First-principles data

At the DFT (r2SCAN) level, BaAgIn2 (R3m, rhombohedral) shows a density of states within about 0.2 eV of the Fermi level of 0.466 states/eV per atom, a mean Fermi velocity of 6.047 10⁵ m/s, a Drude plasma energy (mean over directions) of 4.335 eV, a Drude plasma energy (in the basal plane) of 4.798 eV, a Drude plasma energy (along c) of 3.213 eV and a resistivity times mean free path, ρλ (mean over directions) of 20.36 10⁻¹⁶ Ω m². According to optB88-vdW, WRu3C4 (R3m, rhombohedral) has a volume of 11.9 Å³ per atom. At the hybrid DFT (HSE06) level, Ca2Sn2AsP (P4mm, tetragonal) shows a density of states within about 0.2 eV of the Fermi level of 0.201 states/eV per atom. At the hybrid DFT (HSE06) level, LaCuAl2Ga (I4mm) (-1.5% biaxial strain in the (001) plane) shows a volume of 19.2 Å³ per atom. According to hybrid DFT (HSE06), Ba2RuInO6 (Fm-3m, cubic) (+1.5% biaxial strain in the (111) plane) (remark: not the ground state) has a largest spin moment on one atom of 1.839 μB, an energy relative to the unstrained cell of 5.565 meV/atom and a mean in-plane stress, positive in tension of 4.254 GPa. At the optPBE-vdW level, CaMg2Pd3 (P4/mmm) shows a volume of 18.1 Å³ per atom. According to DFT (PBEsol), In6N2AsPSb2 (Cm, monoclinic) has a mean distance from As to its 4 nearest neighbours of 2.581 Å and a mean distance from P to its 4 nearest neighbours of 2.512 Å. At the DFT (LDA) level, SnTiTe4 (P2/m, monoclinic) shows a volume of 28.6 Å³ per atom. According to DFT (r2SCAN), Mg4STe3 (P3m1, trigonal) (remark: without LO-TO splitting) has a top optical phonon of 368 cm⁻¹. According to DFT (PBEsol), Ga5AlAs4N2 (P3m1, trigonal) has a volume of 18.6 Å³ per atom. At the DFT (r2SCAN) level, Ir10CoNi (I4/mmm, tetragonal) shows a density of states within about 0.4 eV of the Fermi level of 0.918 states/eV per atom, a spin polarisation near the Fermi level of -0.07 %, a highest zone-centre vibration of the computed cell of 255.4 cm⁻¹, a largest spin moment on one atom of 2.121 μB and an energy of mixing from Ir5Ni and Ir5Co in the P4/mmm structure of -8.613 meV/atom. In experiments on Ba2SnO4 (I4/mmm), a = 4.146, c = 13.29 Å (powder X-ray diffraction). In experiments on Ba2SnO4 (I4/mmm), the density is 6.4 g/cm³ (nanostructure, experimental, nanocrystalline powder, hydrostatic in toluene). At the DFT (r2SCAN) level, K2NiF4-type dibarium stannate shows a lattice constant a of 4.161 Å, a lattice constant c of 13.32 Å, a density of 6.587 g/cm³, a mean distance to the nearest neighbour of 2.236 Å and a mean distance from Sn to its 6 nearest neighbours of 2.078 Å.